First-principles data

[HSE06] HgGeBiSb (No. 24), 1:1 superlattice: calculated band gap = 0.0 eV
[DSH] BaSrOTe (No. 129), 1:1 superlattice: calculated band gap = 3.0 eV
[r2SCAN] Mg₄RhNiAuAg (No. 156), 3:3 superlattice: calculated band gap = 0.0 eV
[r2SCAN+D3(BJ)] BiSeI (No. 186): calculated band gap = 1.8 eV; vs observed: BiSeI (Pnma): optical gap 1.29 eV (roughly, at an unstated temperature, by diffuse reflectance, on a single crystal)